SnTiO4 (No. 65) by DFT-HSE06 => theoretical E_g 3.24 eV
Mg3Sn (No. 221), (111) surface, 12.8 Å film by DFT (LDA) (remark: doubtful) => electronic DOS in a window of about ±0.2 eV centered on the Fermi energy 0.358 states/eV per atom
yttrium tritelluride (No. 63), two-dimensional crystal, 1 layer by rev-vdW-DF2 => theoretical E_g 0.00 eV
Cd2AsCl (No. 156), (11-20) surface, 6.7 Å film by DFT-PBE => electron affinity χ 4.23 eV
ordered Sc0.5In0.5N (No. 123), (110) surface, 4.6 Å film by DFT (LDA) (remark: doubtful: the gap is so narrow that the bands may be crossed or inverted) => theoretical E_g 0.04 eV
Mg3Zn2O5 (Immm) by MACE-MPA-0 (machine-learned potential) => volume per atom 9.9 Å3/atom
Ga6Se3Te2S, neutral Se vacancy (site 2 of 2) in a sheet, 36-atom cell by PBE+D3(BJ) (remark: doubtful) => ionisation energy 5.42 eV
TaTi3Si4 (Pmmm) by DFT-r2SCAN => a-axis length 3.589 Å, lattice parameter b 4.363 Å, lattice parameter c 7.549 Å
ordered Ge0.75Si0.25O2 (No. 3) by DFT-PBEsol => a-axis length 4.265 Å, lattice parameter b 5.273 Å, lattice parameter c 4.718 Å
α-quartz-type beryllium fluoride, (0001) surface, 12.2 Å film by PW91 => electron affinity χ 2.51 eV
SrAuSi3 (No. 107), In_Au center, 1 in 5 by DFT-r2SCAN (remark: doubtful: it includes the strain energy of another functional's geometry) => ΔE_sub 1.58 eV
zinc-blende aluminum nitride, (110) surface, 6.2 Å film by RPBE => theoretical minimum direct band gap 2.866 eV [experiment: AlN (F-43m): smallest direct gap = 5.93 eV (film, spectroscopic ellipsometry)]
Ge2Si (No. 2), Sb_Ge center (site 3 of 4), 1 in 16 by SevenNet-0 (machine-learned potential) => ΔE_sub 0.46 eV
Ti2Pt2SiGe (P-4m2) by DFT-PBEsol (remark: doubtful) => mean electronic dielectric constant ε_∞ 18.55, isotropically averaged refractive index n(λ → ∞) 4.306
ScBi2FeO6 (No. 146), Zn_Bi center (site 1 of 2), 1 in 6 by DFT-PBE (remark: doubtful: the moment doesn't fit the electron count, so bands are partly filled on this k-mesh) => net μ_spin per cell 12.34 μB, largest atomic spin magnetic moment 3.946 μB
C15 CaPt2, Hf_Ca center, 1 in 8 by optB88-vdW (remark: doubtful: it includes the strain energy of another functional's geometry) => ΔE_sub 1.41 eV
AlInSbBi (No. 25) by optB88-vdW (remark: doubtful: the cell and its end members may not have kept one structure) => energy relative to the composition-weighted average of In2SbBi and Al2SbBi in their P4mm forms 48.66 meV per atom
TiSi4C5 (No. 160) by PET-OMat-S (machine-learned potential) => elastic tensor component C44 62.09 GPa
NbWS4 (No. 187), Mo_W center, 1 in 4 by GFN1-xTB (tight binding) => electronic DOS in a window of about ±0.4 eV centered on the Fermi energy 0.487 states/eV per atom
ordered Hf0.25Zr0.75O2 (No. 25) by DFT-PBEsol => a-axis length 3.580 Å, lattice parameter b 7.159 Å, lattice parameter c 5.169 Å
Ba2HfZrO6 (P4/mmm) by PET-MAD-S 1.6 (machine-learned potential) => elastic tensor component C44 90.53 GPa
Fe9CoPt2 (No. 10), neutral Pt_Fe center (site 3 of 6), 24-atom cell, from the pure elements by DFT-r2SCAN => defect formation energy -0.15 eV
ordered AlP0.4As0.6 (No. 160), neutral Li_i center, 40-atom cell, from the pure elements by DFT-PBE (remark: doubtful: it includes the strain energy of another functional's geometry) => defect formation energy 0.38 eV
δ′-niobium nitride (No. 194), (10-10) surface, 7.7 Å film by DFT-PBEsol => electronic DOS in a window of about ±0.2 eV centered on the Fermi energy 0.470 states/eV per atom
BiSbS3 (No. 8) by PBE+D3(BJ) => electron effective mass m* 0.23 m₀
SrIr2 (Fd-3m) by DFT-PBE => a-axis length 7.751 Å [experiment: a = 7.684 Å (MgCu2 type)]
ordered Zr0.5Ti0.5O2 (No. 13), (010) surface, 11.0 Å film by DFT-PBE => specific surface energy 1.48 J/m²
Ti2CN (No. 59) by SevenNet-0 (machine-learned potential) => heat of formation -1.40 eV per atom
ordered Sn0.75Ge0.25 (No. 115), neutral V_Ge center, under -1.6% of biaxial strain in the (001) plane, 32-atom cell by DFT-r2SCAN => electronic DOS in a window of about ±0.4 eV centered on the Fermi energy 0.286 states/eV per atom
V2NbTa2C5 (No. 71), (001) surface, 7.7 Å film by DFT-r2SCAN => electronic DOS in a window of about ±0.2 eV centered on the Fermi energy 0.483 states/eV per atom
ordered Hf0.5Zr0.5N (No. 51) by MACE-MPA-0 (machine-learned potential) => modulus of rigidity (Hill average) 148.3 GPa, isotropic Young's modulus in the Voigt–Reuss–Hill (VRH) scheme 371.7 GPa, ν (Hill average) 0.253
orthorhombic barium chloride, (001) surface, 9.4 Å film by PBEsol+D3 => ionisation energy 7.02 eV